DFT results

tetragonal V₇O₈ in I4̄2m, No. 121 | r2SCAN+U (remark: the magnetic order is undecided) | net magnetic moment μ: 0.00 μ_B/atom
cubic Mn₂WAl in Fm3̄m, No. 225 | r²SCAN | largest local moment: 3.23 Bohr magnetons | spontaneous magnetization: 1.05 T | absolute DOS spin polarization at EF: 4 %
In2Nb3Tc3Te6 in P-6 | HSE06 | calculated direct gap Eg^dir: 0.90 eV | calculated SOC-corrected band gap: 0.69 eV
orthorhombic EuGa₂ in Imma, No. 74 | r²SCAN | calculated electronic band gap: 0.00 eV
TiCrB in P-62m | r²SCAN | net magnetic moment μ: 0.49 μ_B/atom
monoclinic Fe₂O(PO₄) in C2/c, No. 15 | PBE+U | largest local moment: 3.86 Bohr magnetons | spontaneous magnetization: 0.00 T | energetic preference for ferromagnetism over the lowest-lying alternative ordering: -77 meV per magnetic atom; vs expt.: Fe2O(PO4) (Pnma): ordered moment 4.22 μB (for Fe, the larger of two iron sites, at 12.1 K)
CrS in I4/m | HSE06 | calculated electronic band gap: 0.38 eV
monoclinic Nd₂FeO₅ in C2, No. 5 | r2SCAN+U | ρ: 6.21 g/cc | energy above the lowest-energy combination of other phases: 88 meV per atom
tetragonal Ni₄BeB in P4/nbm, No. 125 | r²SCAN | mean atomic volume: 8.9 Å³/atom
orthorhombic Rb₂AgNbSe₄ in Fddd, No. 70 | r2SCAN+rVV10 | mean atomic volume: 31.6 Å³/atom; vs expt.: volume 32.20 Å³/atom (diffraction)
orthorhombic MnB₂O₄ in C222, No. 21 | r2SCAN+U | net magnetic moment μ: 0.00 μ_B/atom
monoclinic C₂N₂S₄ in C2, No. 5 | r2SCAN+D4 | net magnetic moment μ: 0.00 μ_B/atom
tetragonal Co₂VO₄ in I4₁/amd, No. 141, element: V | PBEsol+U+V (U and V by linear response) | PBEsol+U+V max. site moment: 2.61 Bohr magnetons
tetragonal NdIrP in I4₁md, No. 109 | r²SCAN | ρ: 10.23 g/cc | energy above the lowest-energy combination of other phases: 48 meV per atom | total DOS at the Fermi energy: 0.57 per eV per atom
NaAgAs2S4 in P1 | r²SCAN | net magnetic moment μ: 0.00 μ_B/atom
Ba3In2O5Te in P4/mmm | HSE06 | calculated electronic band gap: 0.69 eV
orthorhombic BaGe₂ in Cmmm, No. 65 | r²SCAN | ρ: 5.52 g/cc | cohesion energy: 3.83 eV per atom | total DOS at the Fermi energy: 0.353 per eV per atom; vs expt.: BaGe2 (orthorhombic BaSi2 type, Pnma): density 5.14 g/cm³
rhombohedral B₄C in R3̄m, No. 166 | r2SCAN+rVV10 | net magnetic moment μ: 0.00 μ_B/atom
triclinic I₄O₁₀ in P1̄, No. 2 | r2SCAN+D4 | net magnetic moment μ: 0.00 μ_B/atom
monoclinic Cs₃FeF₅ in C2/c, No. 15 | r2SCAN+U | ρ: 4.42 g/cc | energy above the lowest-energy combination of other phases: 117 meV per atom
tetragonal Ca₂CuCoO₄ in P4/mmm, No. 123 | r2SCAN+U | mean atomic volume: 11.8 Å³/atom
monoclinic Y₂RhSi₂ in C2/m, No. 12 | r²SCAN | formation enthalpy: -1.03 eV per atom
monoclinic NaMn₂N₃ in C2, No. 5 | r²SCAN (remark: the magnetic order is undecided) | largest local moment: 2.64 Bohr magnetons | spontaneous magnetization: 0.00 T | absolute DOS spin polarization at EF: 0.0 % | energetic preference for ferromagnetism over the lowest-lying alternative ordering: -3 meV per magnetic atom
monoclinic NbVS₂ in P2₁/m, No. 11, spin-restricted | r²SCAN | elastic shear modulus: 84 GPa | Young's modulus: 211 GPa
orthorhombic CsZr₂Se₆ in Immm, No. 71 | r²SCAN | ρ: 5.38 g/cc | energy above the lowest-energy combination of other phases: 14 meV per atom | cohesion energy: 4.39 eV per atom | total DOS at the Fermi energy: 0.07 per eV per atom
Pb2BiO6 in P42/mnm | r²SCAN | mean atomic volume: 14.5 Å³/atom
hexagonal YNi₄Be in P6/mmm, No. 191 | PBEsol | formation enthalpy: -0.42 eV per atom
monoclinic NiZr₄S₈ in C2/m, No. 12 | r²SCAN | largest local moment: 0.85 Bohr magnetons | spontaneous magnetization: 0.00 T | absolute DOS spin polarization at EF: 0.0 % | energetic preference for ferromagnetism over the lowest-lying alternative ordering: -12 meV per magnetic atom
tetragonal Rb₅LiO₂S in P4/mmm, No. 123 | G0W0 from r2SCAN | calculated direct–fundamental quasiparticle gap difference (G₀W₀, electron–hole interaction neglected): 0.00 eV
cubic PmBi in F4̄3m, No. 216, spin-restricted | r²SCAN | mean atomic volume: 46.5 Å³/atom
rhombohedral NdSiTe₃ in R3̄, No. 148 | PBE | formation enthalpy: -0.75 eV per atom
monoclinic SrNi₂PtO₆ in C2, No. 5 | r²SCAN | formation enthalpy: -1.41 eV per atom